First-principles data

- SrRe₂O₈ (I4/m): DFT-PBE calculated minimum vertical gap between the valence and conduction bands 4.05 eV
- Y(BH4)Br2 (C2/c): r²SCAN+rVV10 enthalpy of formation -0.94 eV/atom
- VBO₄ (I4̄): DFT-PBE V/N 15.3 Å³/atom
- Ni₂Te₃ (R3̄m): r²SCAN+rVV10 mass density 7.75 g/cm3, decomposition energy (negative if stable) 31 meV/atom, E_coh per atom 3.67 eV/atom, Fermi-level density of states 0.53 per eV per atom [measured: NiTe1.5 (alloy): density 7.87 g/cm³ (powder, X-ray density)]
- Li3Al3Se4S2 (Pna21), pair: S Se: a learned potential, in random cells that it relaxed and DFT didn't E_ord (MLIP energies, cells relaxed with the MLIP and not DFT) 2 meV/atom
- ZrBe₁₃ (Fm3̄c): r²SCAN+rVV10 V/N 8.9 Å³/atom
- thortveitite-type Ca₂As₂O₇: r²SCAN+rVV10 enthalpy of formation -2.31 eV/atom
- SbBO₃ (Pna2₁): DFT (LDA) enthalpy of formation -2.06 eV/atom
- VGa₃ (C2/m): DFT-r2SCAN enthalpy of formation -0.13 eV/atom
- SnWO4 (Pnna): DFT-r2SCAN enthalpy of formation -2.02 eV/atom [measured: SnWO4 (phase not stated): formation enthalpy -1163 kJ/mol (298 K)]
- NaLu₂HF₆ (Cm): DFT-r2SCAN enthalpy of formation -3.54 eV/atom
- Ti₃SnB₄ (Pmmm): DFT-r2SCAN calculated Eg 0.00 eV
- Ca₄TiN₄ (P1̄): DFT-r2SCAN V/N 15.7 Å³/atom [measured: volume 15.77 Å³/atom (diffraction)]
- Fe₃IrO₆ (Pc): DFT-r2SCAN maximum local magnetic moment 3.71 μ_B, saturation magnetization 0.00 T, energy by which FM order is favored over the best competing order -256 meV per magnetic atom
- Ti₆Os₂Be (I4/mmm): r²SCAN+rVV10 V/N 15.0 Å³/atom
- NaMnMoN₃ (Cc): DFT-r2SCAN V/N 14.0 Å³/atom
- ZrFe4Pt (F-43m): DFT-r2SCAN mass density 10.21 g/cm3, E_coh per atom 5.29 eV/atom, Fermi-level density of states 0.929 per eV per atom
- RbLiMnO₂ (P3m1): DFT-r2SCAN maximum local magnetic moment 3.82 μ_B, saturation magnetization 0.00 T, energy by which FM order is favored over the best competing order -108.6 meV per magnetic atom
- K₂PdBr₄ (P4/mmm): r²SCAN+rVV10 mass density 3.67 g/cm3, decomposition energy (negative if stable) -18 meV/atom, E_coh per atom 3.07 eV/atom [measured: density 3.559 g/cm³]
- K₂CrTe₂ (C2/m): r²SCAN+rVV10 V/N 35.5 Å³/atom
- NH₄VCl₃ (C222₁): r²SCAN+rVV10 maximum local magnetic moment 2.46 μ_B, saturation magnetization 0.00 T, energy by which FM order is favored over the best competing order -13 meV per magnetic atom
- NaBrF₄ (I4/mcm): r²SCAN+rVV10 mass density 3.59 g/cm3, decomposition energy (negative if stable) -82 meV/atom, E_coh per atom 2.74 eV/atom
- CsCuF₆ (P4₂/mcm): DFT-r2SCAN net magnetic moment μ 0.00 μB/atom
- AgAuF₆ (I4₁/acd): DFT-HSE06 calculated Eg 1.56 eV
- RbReF₅ (C2/m): DFT-r2SCAN calculated Eg 2.09 eV
- MnNi₃P₂ (Pn3̄m): DFT-r2SCAN enthalpy of formation -0.52 eV/atom
- Pb₂CdF₆ (Immm): DD-r²SCANH with spin-orbit coupling calculated Eg 6.62 eV
- SrCa₂WO₆ (P1̄): DFT-HSE06 calculated Eg 4.78 eV
- Sr(N₃)₂ (Fddd): DFT-r2SCAN enthalpy of formation -0.23 eV/atom [measured: formation enthalpy 8.8 kJ/mol (298 K)]
- Na2HgO2 (I4/mmm): an optimally tuned hybrid with spin-orbit coupling calculated Eg 3.74 eV
- Li₄Cr₂TcO₇ (P1̄): r²SCAN+rVV10 V/N 8.6 Å³/atom
- Na2SrBi2O5 (P1): r²SCAN+rVV10 calculated minimum vertical gap between the valence and conduction bands 2.81 eV